Crystal  Space group  System  experiment  Theory  Remark  Maximum site-projected spin moment [μ_B]
GdRuO4  P21/c  (001) surface, 10.8 Å film  -  r²SCAN  not the ground state; doubtful  6.756
BaUSi2O8  Cmcm  neutral O interstitial, 24-atom cell  -  PBEsol  -  1.067
Fe₂HfF₈  I4̄2m  (110) facet, 7.0 Å film  -  PBEsol  -  3.502
NiTa2O6  P42/mnm  (100) surface, 9.5 Å film  -  HSE12s  -  1.801
SrNi₂ZnF₈  Cmmm  (010) facet, 10.5 Å film  -  r²SCAN  -  1.759
CuZrF₆  C2/m  -  -  PBEsol  -  0.772
Rb₃MnH₅  I4/mcm  -  -  r2SCAN+rVV10  not the ground state  3.671
Rb4IrO4  I4/m  (100) surface, 16.3 Å film  -  r2SCAN+D3(BJ)-ATM  not the ground state  1.360
CsNiBr₃  P6₃/mmc  (112̄0) facet, 7.4 Å film  -  LDA  -  1.338
Li₂CrO₂F  P3̄m1  -  -  r²SCAN  not the ground state  2.581
BaMnP2Se8  P-3  -  -  PBEsol  -  2.619
LiMnF₄  P2₁/c  (010) facet, 7.0 Å film  -  PBEsol  -  3.341
Cu3Nb2O8  P-1  -  ordered moment 0.89 μB (triclinic, polar helicoidal magnetic phase, powder, for Cu, 1.6 K)  N12-SX  not the ground state  0.744
Ru2Co3Ni  P3m1  (11-20) surface, 6.5 Å film  -  HSEsol  -  2.140
Sr₂CoReO₆  P2₁/c  -  -  r²SCAN  not the ground state  2.568
CoAs₂O₆  P3̄1m  (101̄1) facet, 9.1 Å film  -  r²SCAN  not the ground state  2.674
alpha-CuGaO₂  -  Zr incorporated on the Cu sublattice (Zr_Cu), 7.69% Zr  -  PBEsol  doubtful: differences from other cells or methods may come from unequal k-meshes, smearings or other settings  0.274
Cu3As2O8  P-1  Mo substituting for As, 1 in 4  -  r²SCAN  not the ground state  0.661
Ca₂LaRuO₆  Pc  -  -  MS-PBEl  not the ground state  2.038
TiCr₂TeS₅  Cm  -  -  HISS  -  2.932
BaMn₂PAs  I4mm  -  -  HSEsol  -  3.817
NaBiHf2O6  R3  P substituting for O (2-fold site), 1 in 18  -  HLE16  doubtful: differences from other cells or methods may come from unequal k-meshes, smearings or other settings  0.477
ScBi₂AlO₆  P2₁/c  Si incorporated on the Bi sublattice (Si_Bi), 1 in 8  -  HISS  doubtful: differences from other cells or methods may come from unequal k-meshes, smearings or other settings  0.189
InCdTiCl₆  P312  (112̄0) facet, 6.6 Å film  -  HSE06  -  0.832